Computed values

With r2SCAN+rVV10, we obtain for monoclinic Al1 As1 O5 Sr1 [C2/c, #15] an E$_{form}$ of -2.61 eV/atom. Calculations on monoclinic Ge2 Li36 Ni9 O31 [C2, #5] with r2SCAN+U (remark: the magnetic order is undecided) yield a magnetic moment per atom of 0.08 μB per atom. With r2SCAN meta-GGA, we obtain for tetragonal B2 Be1 C1 N4 [I$\bar{4}$2m, #121] a density ρ of 3.43 g/cc, a formation energy with respect to competing phases of 98 meV/atom and a cohesive energy of 6.26 eV/atom. Calculations on the (032) surface of Lu2Ta3ReRu8OsSn5 [P1] with r2SCAN meta-GGA yield a surface energy γ of 2.14 J m⁻². Calculations on cubic Al1 B3 Co1 H1 O8 [P$\bar{4}$3m, #215] with r2SCAN meta-GGA yield a bulk modulus B$_{0}$ of 251 GPa. With r2SCAN+rVV10, we obtain for tetragonal Ba1 Cu1 Ge1 Li1 Se4(211) surface [I$\bar{4}$, #82] a surface energy γ of 0.52 J m⁻². Calculations on hexagonal V1 Zn2(11$\bar{2}$0) surface [P6/mmm, #191] with r2SCAN+D4 yield a surface energy γ of 1.79 J m⁻². With AFQMC on cohesion (against r2SCAN+rVV10), we obtain for SrMg2Se4 [Immm] an AFQMC correction to the cohesive energy of -0.14 eV/atom. Calculations on the (10-11) surface of La2Pd17 [R-3m] with r2SCAN meta-GGA yield a vacuum work function of 4.23 eV. Calculations on orthorhombic Ag1 As1 Cu2 S4 [Pmn2$_{1}$, #31] with r2SCAN meta-GGA yield a shear elastic modulus of 27 GPa and a Young's modulus (Y) of 71 GPa. With r2SCAN meta-GGA, we obtain for tetragonal Fe1 Ga1 Ge1 Mo1 Ru3 Ti1 [P4/nmm, #129] a mean atomic volume of 13.6 Å³/atom. With r2SCAN+rVV10, we obtain for Fe4SnSe3S2 [P4/nmm] a density ρ of 5.03 g/cc, a formation energy with respect to competing phases of 36 meV/atom, a cohesive energy of 4.17 eV/atom and a N(E$_{F}$) of 0.07 per eV per atom. With r2SCAN+rVV10, we obtain for millerite (NiS) [R3m, #160] a density ρ of 5.60 g/cc, a cohesive energy of 4.47 eV/atom and a N(E$_{F}$) of 0.42 per eV per atom. Measurements on it find a density of 5.374 g/cm³ (millerite, at STP) and a cohesive energy of 4.12 eV per atom (millerite). With r2SCAN meta-GGA, we obtain for orthorhombic Ru1 Sb3 Sr3 [Cmce, #64] a largest site-resolved magnetic moment of 0.78 Bohr magnetons, a magnetisation μ$_{0M}$ of 0.00 T and a magnetic energy difference ΔE = E$_{other}$ − E$_{FM}$ (lowest-energy other order) of -27 meV per magnetic atom. Calculations on rhombohedral B18 Mn1 Ti8 [R$\bar{3}$m, #166] (double counting: fixed, bands: r2scan, kelvin: 600) with r2SCAN+DMFT at 600 K with a fixed double counting yield a DMFT magnetic-ion character of the band-edge states (lesser of the two edge values, 0 if there is no gap or a broad band defines it) of 0.00 %. Calculations on Ba2CaMoO6 [Fm-3m] with r2SCAN meta-GGA yield a bulk modulus B$_{0}$ of 123 GPa. Calculations on monoclinic CmPS$_{3}$ [P2$_{1}$/m, #11] with HSE06+D3 (remark: the magnetic order is undecided) yield a largest site-resolved magnetic moment of 6.77 Bohr magnetons, a magnetisation μ$_{0M}$ of 0.85 T and a magnetic energy difference ΔE = E$_{other}$ − E$_{FM}$ (lowest-energy other order) of 0.0 meV per magnetic atom. Calculations on monoclinic Cl1 P1 Si3 [P2$_{1}$/m, #11] with AFQMC on cohesion (with the RPA's size correction) yield an AFQMC atomization energy per atom of 4.20 eV/atom and a correlation share of E$_{coh}$ of 40 %. With r2SCAN meta-GGA, we obtain for tetragonal Cr4 N4 Na1 [I4/m, #87] a bulk modulus B$_{0}$ of 116 GPa. With r2SCAN meta-GGA, we obtain for orthorhombic H6 Ni1 V2 [Immm, #71] a largest site-resolved magnetic moment of 1.29 Bohr magnetons, a magnetisation μ$_{0M}$ of 0.00 T, an absolute value of the spin polarization at E$_{F}$ of 0.00 % and a magnetic energy difference ΔE = E$_{other}$ − E$_{FM}$ (lowest-energy other order) of -183 meV per magnetic atom. Calculations on cubic Co1 O2 [Ia$\bar{3}$, #206] with r2SCAN+U yield a computed minimum direct band gap of 1.66 eV. With r2SCAN meta-GGA, we obtain for tetragonal Ba2 Mo1 N2 [I4/m, #87] a density ρ of 5.67 g/cc, a formation energy with respect to competing phases of 232 meV/atom, a cohesive energy of 4.49 eV/atom and a N(E$_{F}$) of 0.25 per eV per atom. Calculations on β-FeB [Pnma] with r2SCAN meta-GGA yield a magnetic moment per atom of 0.00 μB per atom. When it is measured, the saturation moment per atom is 0.55 μB (beta-FeB type, 4 K, magnetometry). Calculations on tetragonal Fe3 I5 S2 [I$\bar{4}$, #82] with r2SCAN+U+rVV10 yield a mean atomic volume of 34.5 Å³/atom.